Q: What does GGA-PBEsol give for WMo₃ in #10 (ε_[001] = +1.2%, uniaxial) (remark: doubtful)?
A: The energy relative to the unstrained cell is 2.402 meV/atom.

Q: What does SevenNet-l3i5 (machine-learned potential) give for La₂ScGaO₆ in #225?
A: The volume is 12.7 Å³/atom.

Q: What does PET-MAD-S 1.6 (machine-learned potential) give for GaAlP₂ in #160?
A: The lowest optical phonon at the zone centre (negative if imaginary) is 94.02 cm⁻¹.

Task: estimate the r²SCAN result for Pt₃Zn₇ in #229.
Answer: volume 17.0 Å³/atom

Q: What does SevenNet-l3i5 (machine-learned potential) give for A-type Lu₂O₃?
A: The formation energy is -3.61 eV/atom.
In the lab, Lu2O3 (cubic, Ia-3) shows a formation enthalpy of -1878.2 kJ/mol (298 K).

Q: What does GGA-PBEsol give for ScPtNiSi₂ in #107 (keeping the LaPtNiSi₂ lattice)?
A: The density of states within about 0.2 eV of the Fermi level is 0.506 states/eV per atom.

Task: estimate the GGA-PBE result for Cs₂AuGaI₆ in #123.
Answer: formation energy -0.89 eV/atom

Q: What does PBE+D3(BJ) give for AlGaNAs in #187 (remark: doubtful)?
A: The lattice constant c is 6.700 Å.

Task: estimate the PBE+U result for Sr₄Co₆O₁₃ in #42.
Answer: largest spin moment on one atom 2.950 μB

Task: estimate the LDA result for W₄S₇Se in #6.
Answer: formation energy -1.11 eV/atom

Task: estimate the mBJ result for cubic perovskite KNiF₃ in #221 (remark: doubtful).
Answer: hole mass (harmonic mean over directions) 9.132 m_e

Q: What does Tersoff (force field) give for Ge3Si in R3m (-1.2% biaxial strain in the (11-20) plane)?
A: The lowest optical phonon at the zone centre (negative if imaginary) is 117.6 cm⁻¹.

Task: estimate the GGA-PBEsol result for ZrMoTe₈ in #89.
Answer: density of states within about 0.2 eV of the Fermi level 0.285 states/eV per atom

Task: estimate the PET-MAD-S 1.6 (machine-learned potential) result for Li₂ScTa in #25 (ε = +1.5% along [100], all other strain components zero).
Answer: energy relative to the unstrained cell 1.791 meV/atom and uniaxial stress, positive in tension 1.935 GPa

Task: estimate the GGA-PBEsol result for Fe₄Co₃Pt in #65 (ε_[010] = -2%, uniaxial).
Answer: longest distance from Fe to its first shell of neighbours 2.963 Å and mean transverse strain 0.751 %

Task: estimate the PBE+D3(BJ) result for MoTiS₄ in #164.
Answer: density of states within about 0.4 eV of the Fermi level 0.200 states/eV per atom

Q: What does GGA-PBE give for LaYTi2O6 in P-3m1?
A: The calculated band gap is 0.00 eV.

Q: What does r²SCAN give for Ag₃AlGa₂S₃Se₃ in #8?
A: The density of states within about 0.4 eV of the Fermi level is 0.457 states/eV per atom.

Q: What does GGA-PBE give for BiCu₂Sn in #59?
A: The density of states within about 0.2 eV of the Fermi level is 0.387 states/eV per atom.

Q: What does PBE+D3(BJ) give for VS₂ in #164?
A: The density is 3.995 g/cm³, the mean distance to the nearest neighbour is 2.331 Å, the lattice constant a is 3.138 Å, the lattice constant c is 5.607 Å and the mean distance from the S site to its 3 nearest neighbours is 2.331 Å.
As measured, it has a = 3.23 Å.

Q: What does SevenNet-0 (machine-learned potential) give for Ge₃Si₃N₈ in #166 ((0001) biaxial strain, ε∥ = +1.5%, ε⊥ = 0)?
A: The energy relative to the unstrained cell is 8.686 meV/atom and the mean in-plane stress, positive in tension is 9.344 GPa.

Q: What does GGA-PBEsol give for HfZr₂N₃ in #164?
A: The density of states within about 0.2 eV of the Fermi level is 0.301 states/eV per atom, the Drude plasma energy (mean over directions) is 8.244 eV, the Drude plasma energy (in the basal plane) is 8.352 eV, the Drude plasma energy (along c) is 8.023 eV, the resistivity times mean free path, ρλ (mean over directions) is 7.275 10⁻¹⁶ Ω m² and the resistivity times mean free path, ρλ (in the basal plane) is 6.976 10⁻¹⁶ Ω m².

Q: What does HSE give for Li5NCl2 in R-3m (+0.75% uniaxial strain along [1-100])?
A: The calculated smallest direct gap is 3.181 eV.

Q: What does vdW-DF-C09 give for Hf₃Mo₃C₂N₄ in #164 (remark: doubtful: it includes the strain energy of another functional's geometry)?
A: The formation energy is -0.78 eV/atom.